According to r2SCAN+rVV10, Sb3AsSeS2 (Cm) has a crystal density of 4.896 g/cm^3, a nearest-neighbor distance averaged over all atoms of 2.398 Å, a lattice parameter a of 6.326 Å, a b-axis length of 11.10 Å, a lattice parameter β (conventional cell) of 116.2 degrees and an average distance from the Sb site to its 2 nearest neighbors of 2.711 Å. At the HSE06 level, Sc4As2Se3 (C2/m) shows a crystal density of 4.510 g/cm^3, a nearest-neighbor distance averaged over all atoms of 2.629 Å, a lattice parameter a of 12.84 Å, a b-axis length of 3.895 Å, a c-axis lattice parameter of 9.685 Å and a lattice parameter β (conventional cell) of 120.5 degrees. According to r²SCAN, Ti3VC2P2 (P-6m2) (P-6m2 order with 15% unlike pairs) has a crystal density of 4.787 g/cm^3, a nearest-neighbor distance averaged over all atoms of 2.230 Å, a lattice parameter a of 3.160 Å and a c-axis lattice parameter of 22.51 Å. According to r²SCAN, V3WTi2C6 (C2/m) has a crystal density of 7.309 g/cm^3, a nearest-neighbor distance averaged over all atoms of 2.093 Å, a lattice parameter a of 5.200 Å, a b-axis length of 9.006 Å, a c-axis lattice parameter of 5.191 Å and a lattice parameter β (conventional cell) of 109.5 degrees. According to r²SCAN, Hf₃VO₈ (P4̄m2, No. 115) has a crystal density of 9.382 g/cm^3, a nearest-neighbor distance averaged over all atoms of 2.013 Å, a lattice parameter a of 3.509 Å, a c-axis lattice parameter of 10.27 Å and an average distance from the V site to its 4 nearest neighbors of 1.973 Å. According to PBEsol, tungsten mononitride (P6₃mc, No. 186) (wurtzite-type initial configuration) has a crystal density of 14.17 g/cm^3, a nearest-neighbor distance averaged over all atoms of 1.991 Å, a lattice parameter a of 2.889 Å, a c-axis lattice parameter of 6.416 Å and a minimum distance from W to any other atom of 1.991 Å. As measured, WN (phase not stated) has a density of 15940 kg/m³, or 15.94 g/cm³. At the PBEsol level, Li3Y3Pd2PtSi3 (Cc) shows a crystal density of 6.651 g/cm^3, a nearest-neighbor distance averaged over all atoms of 2.741 Å, a lattice parameter a of 7.814 Å, a b-axis length of 13.53 Å, a c-axis lattice parameter of 7.812 Å and a lattice parameter β (conventional cell) of 109.4 degrees. According to r²SCAN, AlRhCu2Ni2 (Imm2) has a crystal density of 8.636 g/cm^3, a nearest-neighbor distance averaged over all atoms of 2.456 Å, a lattice parameter a of 4.639 Å, a b-axis length of 4.690 Å, a c-axis lattice parameter of 6.617 Å and an average distance from the Al site to its 16 nearest neighbors of 2.768 Å. According to r²SCAN, Nb₇Ge (I4/mmm, No. 139) has a crystal density of 8.498 g/cm^3, a nearest-neighbor distance averaged over all atoms of 2.834 Å, a lattice parameter a of 4.653 Å, a c-axis lattice parameter of 13.05 Å and an average distance from the Ge site to its 8 nearest neighbors of 2.853 Å. At the r²SCAN level, Cs2Rb2TeSe (Aem2) shows a crystal density of 3.475 g/cm^3, a nearest-neighbor distance averaged over all atoms of 3.596 Å, a lattice parameter a of 12.02 Å, a b-axis length of 12.04 Å and a c-axis lattice parameter of 16.99 Å. At the r²SCAN level, ScAgNiGa (P6₃mc, No. 186) shows a crystal density of 7.142 g/cm^3, a nearest-neighbor distance averaged over all atoms of 2.596 Å, a lattice parameter a of 4.214 Å, a c-axis lattice parameter of 8.506 Å and an average distance from the Ag site to its 11 nearest neighbors of 2.785 Å. At the r²SCAN level, CaZrSeO6 (P312) shows a crystal density of 4.371 g/cm^3, a nearest-neighbor distance averaged over all atoms of 1.908 Å, a lattice parameter a of 5.219 Å, a c-axis lattice parameter of 4.932 Å and an average distance from the Se site to its 6 nearest neighbors of 1.810 Å. According to HSE06, O3-NaScO₂ has a crystal density of 3.531 g/cm^3, a nearest-neighbor distance averaged over all atoms of 2.208 Å, a lattice parameter a of 3.163 Å, a c-axis lattice parameter of 16.28 Å and an average distance from the Sc site to its 6 nearest neighbors of 2.132 Å. When it is measured, a = 3.166, c = 16.27 Å (diffraction). At the r²SCAN level, MgCdHgTe3 (C2221) shows a crystal density of 5.724 g/cm^3, a nearest-neighbor distance averaged over all atoms of 2.810 Å, a lattice parameter a of 6.533 Å, a b-axis length of 19.55 Å, a c-axis lattice parameter of 6.544 Å and an average distance from the Te site to its 4 nearest neighbors of 2.828 Å. At the PBEsol level, YScSi (I4/mmm, No. 139) shows a crystal density of 4.058 g/cm^3, a nearest-neighbor distance averaged over all atoms of 2.897 Å, a lattice parameter a of 4.167 Å, a c-axis lattice parameter of 15.26 Å and an average distance from the Y site to its 13 nearest neighbors of 3.351 Å. At the r²SCAN level, Ti₃MoB₄ (R3̄m, No. 166) shows a crystal density of 5.163 g/cm^3, a nearest-neighbor distance averaged over all atoms of 2.242 Å, a lattice parameter a of 3.172 Å, a c-axis lattice parameter of 31.31 Å and an average distance from the Mo site to its 6 nearest neighbors of 2.225 Å.